First-principles data

tetragonal GeO2 in P4_2/nmc; PBE+D3; atomic volume: 12 Å^3/atom; vs lab value: GeO2 (P42/mnm): volume 9.21 Å³/atom (diffraction)
hexagonal Ta3Co3GeSi2 in P-6; PBE; electronic DOS in a window of about ±0.2 eV centered on the Fermi energy: 0.755 states/eV per atom
monoclinic ordered Hf0.25Zr0.75S2 in Pm; LDA (remark: doubtful: it includes the strain energy of another functional's geometry); formation energy from the elements: -1.7 eV/atom
monoclinic TaWMo2Se8 in Cm, [010] axis strained uniaxially by +2.25%; r²SCAN+rVV10; atomic volume: 21 Å^3/atom
monoclinic ordered Si0.25Ge0.75O2 in C2, (010)-plane biaxial strain: -2.4%, cell clamped out of plane; HSE06@PBE; calculated Eg: 5.5 eV
rhombohedral Ru2Cu3 in R-3m; PBEsol; formation energy from the elements: 0.1 eV/atom
tetrataenite (FeNi); PBEsol; atomic volume: 11 Å^3/atom; vs lab value: volume 11.49 Å³/atom (diffraction)
trigonal Mg3Cd3SeTe5 in P3m1; PET-MAD-S 1.6 (machine-learned potential); minimum optical phonon frequency ω_min at the Γ point (imaginary modes negative): 17.80 cm^-1
monoclinic Cu7In3 in C2, [010] axis strained uniaxially by -1%; PBE (remark: doubtful); uniaxial tensile stress (negative in compression): -0.838 GPa
orthorhombic ordered PbSe0.5Te0.5 in Pmc2_1, biaxially strained by +3% in the (100) plane; PBEsol; atomic volume: 33 Å^3/atom
monoclinic Rb2CaHfSe4 in C2/m, [100] axis strained uniaxially by +1.2%; PET-MAD-S 1.6 (machine-learned potential); ΔE vs. the undeformed cell: 0.984 meV per atom; uniaxial tensile stress (negative in compression): 0.800 GPa
monoclinic ordered MgGe0.5Si0.5N2 in Pc, [100] axis strained uniaxially by +0.8%; PBEsol; calculated direct gap Eg,dir: 3.568 eV
SiO2 in C2; GLLB-SC; calculated Eg: 10.2 eV; vs lab value: SiO2 (amorphous): band gap 8.9 eV (approximate)
trigonal BaMg2P2 in P-3m1, biaxially strained by +2.25% in the (0001) plane; GW (G0W0@PBEsol); calculated Eg: 1.8 eV
Hf2WC3 in I4/mmm; PBEsol; C33: 655.2 GPa; C44: 181.8 GPa; νH: 0.221; polycrystalline longitudinal elastic wave velocity vl: 6.321 km/s; S-wave velocity of the polycrystalline material: 3.785 km/s; Debye temperature (elastic): 553.5 K
trigonal ordered Ga0.5Al0.5P in P3m1; r²SCAN+SOC; atomic volume: 20 Å^3/atom
trigonal SiGe11 in P3m1; PBE; formation energy from the elements: 0.0 eV/atom
cubic Mo2Co in Fm-3m, under 2.5 GPa pressure; PBEsol (remark: not the ground state; doubtful); total magnetic moment per atom: 0.0 μB/atom
cubic Sn4Ge3C in P-43m; GFN1-xTB (tight binding); atomic volume: 24 Å^3/atom
tetragonal CoNiSi4 in P4/mmm, biaxially strained by +1% in the (001) plane; LDA; electronic DOS in a window of about ±0.2 eV centered on the Fermi energy: 0.183 states/eV per atom
BN in F-43m, +1% biaxial strain in the (001) plane; PBE; minimum optical phonon frequency ω_min at the Γ point (imaginary modes negative): 1005 cm^-1; direction-averaged optical dielectric constant: 4.632; orientationally averaged refractive index in the long-wavelength limit: 2.152; birefringence (ne − no): -0.016; vs lab value: unstrained BN (F-43m): electronic permittivity 4.5; unstrained BN (hexagonal layered (hBN), P63/mmc): size of the birefringence 0.9 (single crystal, at 250 nm, optically negative, imaging spectroscopic ellipsometry); unstrained BN (zincblende, F-43m): refractive index 2.117 (nominally at 540-590 nm)
L10 CoNi in P4/mmm; SevenNet-0 (machine-learned potential) (remark: without LO-TO splitting); highest-frequency Γ mode without LO–TO splitting: 265 cm^-1
rhombohedral HgIn in R-3m; LDA; calculated Eg: 0.0 eV; vs lab value: band gap 0 eV (a metal, no gap)
CuAu-ordered In0.5Ga0.5Sb in P-4m2; PET-MAD-S 1.6 (machine-learned potential); C44: 31.63 GPa; νH: 0.271; empirically estimated Vickers hardness: 3.608 GPa; polycrystalline longitudinal elastic wave velocity vl: 3.698 km/s; S-wave velocity of the polycrystalline material: 2.072 km/s; Debye temperature (elastic): 216.4 K